DFT results

BaSi<sub>6</sub>N<sub>8</sub> in Imm2, orthorhombic, C<sub>N</sub> (site 1 of 3), 6.25% C-doped | PBE | total magnetization of the cell: 0.999 μB | max. atomic spin moment m<sub>s</sub>: 0.279 μB
Ga3AlO6 in R3, Pb substituting for Al, 1 in 4 | PBE | substitution energy: 7.39 eV
CrTaO<sub>4</sub> in Pmn2<sub>1</sub>, orthorhombic, (100)-oriented surface, 6.1 Å thick film | WC | IP: 5.09 eV
InS in P63/mmc, sheet, 1 layer | PBEsol | E<sub>vac</sub> − E<sub>CBM</sub>: 4.58 eV
Al<sub>3</sub>As<sub>2</sub>Sb in I-4m2, tetragonal, (100)-oriented surface, 4.2 Å thick film | PBE | mean NN distance: 2.461 Å | slab thickness d between the centres of the outermost atoms: 3.244 Å | smallest interatomic separation: 2.411 Å
Ge<sub>3</sub>Si<sub>2</sub>C in Cm, monoclinic, (010)-oriented surface, 3.6 Å thick film | PBEsol | mean NN distance: 2.014 Å | slab thickness d between the centres of the outermost atoms: 2.973 Å | smallest interatomic separation: 1.794 Å
tetragonal ZrO<sub>2</sub>, (100)-oriented surface, 7.2 Å thick film | PBEsol | E<sub>vac</sub> − E<sub>CBM</sub>: 2.46 eV; vs observed: ZrO2 (phase not stated): electron affinity 2.07 eV
Co<sub>3</sub>Ge<sub>2</sub> in P-6m2, hexagonal, (11-20)-oriented surface, 5.8 Å thick film | PBE | E<sub>vac</sub> − E<sub>F</sub>: 4.78 eV
stumpflite (PtSb), (10-10)-oriented surface, 14.6 Å thick film | vdW-DF-C09 | calculated energy band gap: 0.00 eV; vs observed: bulk PtSb (B8_1, P63/mmc): band gap 0 eV (a metal, no gap)
ZrNiGe<sub>2</sub> in Pmn2<sub>1</sub>, orthorhombic | PBE | ΔH<sub>f</sub>: -0.46 eV/atom
ThCr2Si2-type BaRh2As2 in I4/mmm, Si substituting for As, 1 in 10 | MACE-MPA-0 (machine-learned potential) | substitution energy: -0.13 eV
α-SnSe, nanosheet, layer count 2 | LDA | calculated energy band gap: 0.78 eV; vs observed: SnSe (alpha phase monolayer, staggered black-phosphorus type, Pnma): band gap 2.12 eV (monolayer, film, 4.2 K, scanning tunneling spectroscopy)